[r2SCAN+U] monoclinic Cr₂F₆Rb (C2/m): V/N = 15.5 Å^3/atom
[r2SCAN+rVV10] MgGa2Te4 (I-42m): V/N = 31.6 Å^3/atom
[HSEsol] rhombohedral AgBr₆Sb (R-3): V/N = 29.5 Å^3/atom
[r2SCAN] orthorhombic H₂P₂Si (Fdd2): V/N = 16.3 Å^3/atom
[r2SCAN+rVV10] rhombohedral MgSiF₆ (magnesium silicofluoride) (R-3): V/N = 12.0 Å^3/atom
[r2SCAN+rVV10] tetragonal CuKTe₂Zn (I-4m2): V/N = 26.5 Å^3/atom
[r2SCAN] rhombohedral ordered Ge₀.₅Si₀.₅O₂ (R3): V/N = 19.1 Å^3/atom
[r2SCAN] orthorhombic KO₆SbW (Ima2): V/N = 15.2 Å^3/atom
[r2SCAN] rhombohedral Ni₂S₂Zr₃ (R-3m): V/N = 16.9 Å^3/atom
[r2SCAN] tetragonal LaRu₂Zn₂ (P4/nmm): V/N = 18.2 Å^3/atom
[r2SCAN] tetragonal PbPd₅Te₂ (I4/mmm): V/N = 20.9 Å^3/atom
[r2SCAN+rVV10] monoclinic ClO₂U (C2/m): V/N = 19.1 Å^3/atom
[r2SCAN+D4] monoclinic BrHS (P2₁): V/N = 20.6 Å^3/atom
[r2SCAN+D4] alpha-PtO2 (P-3m1): V/N = 11.6 Å^3/atom
[r2SCAN+rVV10] tetragonal CdSe₄SnTl₂ (I-42m): V/N = 27.9 Å^3/atom
[r2SCAN] WC-type chromium monocarbide: V/N = 8.2 Å^3/atom
[r2SCAN] hexagonal BiNa₃Sb₂Sn₃ (P6₃mc): V/N = 32.4 Å^3/atom
[r2SCAN+rVV10] orthorhombic SiHF₃ (trifluorosilane) (Cmc2₁): V/N = 13.4 Å^3/atom
[PBE] monoclinic GeO₆Ta₂ (C2/c): V/N = 13.0 Å^3/atom
[r2SCAN] orthorhombic LaInO₃ (lanthanum indium oxide) (Cmcm): V/N = 13.8 Å^3/atom; vs experimental value: LaInO3 (Pnma): volume 13.97 Å³/atom (295 K, diffraction)
[r2SCAN] cubic Al₂CuFe (Fm-3m): V/N = 12.6 Å^3/atom
[r2SCAN+rVV10] CsInS2 (R-3m): V/N = 26.5 Å^3/atom
[r2SCAN+rVV10] monoclinic Cl₆Cs₂HgPb (C2/m): V/N = 30.9 Å^3/atom
[r2SCAN+rVV10] cubic BrCl₆Cs₂Sb (Fm-3m): V/N = 33.7 Å^3/atom
[PBE] K2PtCl6-type potassium hexachlorotitanate(IV): V/N = 28.1 Å^3/atom; vs experimental value: volume 26.08 Å³/atom (diffraction)
[PBE] tetragonal GeTi₂VY (P4/nmm): V/N = 18.9 Å^3/atom
[r2SCAN] monoclinic Al₃BeSc₃Zn₂ (C2/m): V/N = 16.7 Å^3/atom
[HSEsol] trigonal BaF₆Pb₂ (P31c): V/N = 16.1 Å^3/atom
[r2SCAN+U+rVV10] KCo2O3 (P21): V/N = 13.8 Å^3/atom
[r2SCAN+U] tetragonal NiO₆Si₂Sr (I4): V/N = 12.7 Å^3/atom
[r2SCAN] orthorhombic LaO₆TaTi (Pna2₁): V/N = 12.6 Å^3/atom
[r2SCAN+rVV10] moncheite (platinum ditelluride): V/N = 25.0 Å^3/atom; vs experimental value: volume 24.43 Å³/atom (diffraction)